Computed values

- C13H8ClCuN5O [P21/m]: r2SCAN+rVV10 elastic constant (C44) 15.7 GPa, elastic constant (C55) 8.9 GPa, elastic constant (C66) 8.1 GPa, elastic constant (C15) -0.1 GPa, elastic constant (C25) -8.2 GPa, elastic constant (C35) -4.6 GPa
- Zn4B6O13 [I-43m, #217]: r2SCAN elastic constant (C11) 315 GPa, elastic constant (C12) 144 GPa, elastic constant (C44) 102 GPa [measured: C11 312.2 GPa (ultrasonic resonance), C12 137.6 GPa (ultrasonic resonance), C44 102.3 GPa (ultrasonic resonance)]
- C14H38N4NiO10 [P-1]: r2SCAN+rVV10 elastic constant (C45) 1.4 GPa, elastic constant (C46) 2.1 GPa, elastic constant (C56) 2.0 GPa
- CrFe2CoP2 [Pmc2_1, #26]: r2SCAN elastic constant (C11) 233 GPa, elastic constant (C12) 78.0 GPa, elastic constant (C13) 96.6 GPa, elastic constant (C22) 337 GPa, elastic constant (C23) 91.7 GPa, elastic constant (C33) 278 GPa
- K3GaO3 [C2/m, #12]: r2SCAN elastic constant (C11) 93.0 GPa, elastic constant (C12) 21.1 GPa, elastic constant (C13) 48.5 GPa, elastic constant (C22) 64.8 GPa, elastic constant (C23) 24.4 GPa, elastic constant (C33) 62.7 GPa
- PdTeSe4 [C2/m]: r2SCAN+rVV10 elastic constant (C46) 17.8 GPa
- TiSnSe4 [P2/m, #10]: r2SCAN+rVV10 elastic constant (C44) 7.6 GPa, elastic constant (C55) 5.9 GPa, elastic constant (C66) 31.5 GPa, elastic constant (C15) 0.3 GPa, elastic constant (C25) -1.5 GPa, elastic constant (C35) 0.6 GPa
- TaNTe [R-3m, #166]: r2SCAN+rVV10 elastic constant (C11) 201 GPa, elastic constant (C12) 95.9 GPa, elastic constant (C13) 18.9 GPa, elastic constant (C33) 55.1 GPa, elastic constant (C44) 11.4 GPa, elastic constant (C14) 1.6 GPa
- FeTe2O5 [Pna2_1, #33]: r2SCAN+U elastic constant (C44) 32.7 GPa, elastic constant (C55) 42.0 GPa, elastic constant (C66) 27.4 GPa
- Bi2CoRhO6 [P21/c]: r2SCAN+U elastic constant (C46) 0.1 GPa
- FeNiPd4 [C2/m, #12]: r2SCAN elastic constant (C46) 16.9 GPa
- La3Ag2N [Cmmm, #65]: r2SCAN elastic constant (C11) 132 GPa, elastic constant (C12) 48.1 GPa, elastic constant (C13) 42.0 GPa, elastic constant (C22) 115 GPa, elastic constant (C23) 53.4 GPa, elastic constant (C33) 90.2 GPa
- HfZr2FeRh2Al3 [Amm2, #38]: r2SCAN elastic constant (C44) 60.8 GPa, elastic constant (C55) 83.5 GPa, elastic constant (C66) 86.2 GPa
- gallium (Ga) [Cmcm, #63]: r2SCAN elastic constant (C11) 100 GPa, elastic constant (C12) 47.0 GPa, elastic constant (C13) 45.0 GPa, elastic constant (C22) 103 GPa, elastic constant (C23) 47.8 GPa, elastic constant (C33) 80.5 GPa
- Cs2SnS3 [C2/m, #12]: r2SCAN+rVV10 elastic constant (C46) -1.0 GPa
- BaMgRhGa2 [P4/mmm, #123]: r2SCAN elastic constant (C11) 176 GPa, elastic constant (C12) 20.2 GPa, elastic constant (C13) 14.4 GPa, elastic constant (C33) 143 GPa, elastic constant (C44) 22.5 GPa, elastic constant (C66) 26.6 GPa
- Rb3BaBi(P2O7)2 [P2_1, #4]: r2SCAN elastic constant (C46) 0.8 GPa
- K2Li14Pb3O14 [Immm, #71]: r2SCAN elastic constant (C44) 39.5 GPa, elastic constant (C55) 54.3 GPa, elastic constant (C66) 30.8 GPa
- Sm2SCl4 [C2/c, #15]: r2SCAN elastic constant (C46) 5.6 GPa
- CaNi2(PO4)2 [R-3]: r2SCAN+U elastic constant (C15) -1.8 GPa
- C11H18CdO10 [P-1, #2]: r2SCAN+rVV10 elastic constant (C44) 8.8 GPa, elastic constant (C55) 15.0 GPa, elastic constant (C66) 7.3 GPa, elastic constant (C14) -4.0 GPa, elastic constant (C15) -4.7 GPa, elastic constant (C16) 1.2 GPa
- La3Pt4Si4 [Immm, #71]: r2SCAN elastic constant (C44) 54.0 GPa, elastic constant (C55) 47.8 GPa, elastic constant (C66) 31.6 GPa
- BaGeS3 [C2/m, #12]: r2SCAN+rVV10 elastic constant (C44) 21.6 GPa, elastic constant (C55) 23.7 GPa, elastic constant (C66) 9.8 GPa, elastic constant (C15) 6.9 GPa, elastic constant (C25) -0.3 GPa, elastic constant (C35) 6.9 GPa
- VTeSe4 [C2/m, #12]: r2SCAN+rVV10 elastic constant (C44) 42.9 GPa, elastic constant (C55) 13.9 GPa, elastic constant (C66) 5.5 GPa, elastic constant (C15) -0.9 GPa, elastic constant (C25) -2.5 GPa, elastic constant (C35) -14.9 GPa